Calculated properties

* BiSbTe<sub>3</sub>, atomically thin sheet, in-plane uniaxial ε = +0.75%, ⊥ shortest lattice translation: DFT (PBEsol) E<sub>strain</sub> 0.249 meV per atom, uniaxial stress (tension positive) 0.413 N/m
* monoclinic In<sub>3</sub>Cu<sub>5</sub>O<sub>4</sub> (space group Cm, no. 8), -3% equibiaxial strain in (010): SevenNet-0 (machine-learned potential) E<sub>strain</sub> 3.546 meV per atom, mean in-plane stress (negative in compression) -1.092 GPa
* 8H-zinc sulfide, -1% equibiaxial strain in (0001): DFT-LDA volume 19 Å3/atom; vs experiment: unstrained ZnS (8-layer polytype, P63mc): volume = 19.71 Å³/atom (diffraction)
* Sb3InS3Se3 (space group R3m): PET-OMAD-S+D3(BJ) (machine-learned potential) (remark: without LO-TO splitting) highest phonon wavenumber at q = 0 (without LO–TO splitting) 275 cm⁻¹
* Bi2S2Se (space group P-3m1): PBE+D3(BJ) (remark: doubtful: the cell is unstable against strain in DFT) c<sub>11</sub> 15.20 GPa, c<sub>12</sub> 24.17 GPa, c<sub>13</sub> 18.66 GPa, c<sub>33</sub> 32.10 GPa, c<sub>44</sub> -3.81 GPa
* Ti3N2O3 (space group Cmcm), at 6 GPa: DFT (PBE) volume 11 Å3/atom
* tetragonal ZrTl (space group P4/nmm, no. 129): PET-OMat-S (machine-learned potential) enthalpy of formation 0.1 eV atom⁻¹
* monoclinic AuAlI<sub>4</sub> (space group C2/m, no. 12), external pressure of 3 GPa: CHGNet 0.3.0+D3(BJ) (machine-learned potential) volume 30 Å3/atom
* wurtzite CdSe (space group P63mc): WC volume 28 Å3/atom; vs experiment: volume = 28.05 Å³/atom (diffraction)
* tetragonal In<sub>5</sub>PAs<sub>4</sub> (space group I-4, no. 82), +2% equibiaxial strain in (001): GFN1-xTB (tight binding) volume 28 Å3/atom
* orthorhombic PdPtGe<sub>2</sub> (space group Pmm2, no. 25), at the lattice parameters of PdNiGe<sub>2</sub>: DFT (PBEsol) DOS at the Fermi level 0.143 states/eV per atom
* W2TaN3 (space group Immm): r2SCAN meta-GGA (remark: doubtful: it includes the strain energy of another functional's geometry) enthalpy of formation -0.2 eV atom⁻¹